DFT results

Crystal	Symmetry	Method	Calculated Eg^dir [eV]	experimental value
MgMoO₄	Cmcm, orthorhombic	GGA-PBEsol	3.965	MgMoO4 (C2/m): optical gap = 4.97 eV (the energy at which the edge's Urbach tails converge, from 100 to 500 K, by optical absorption, on a single crystal)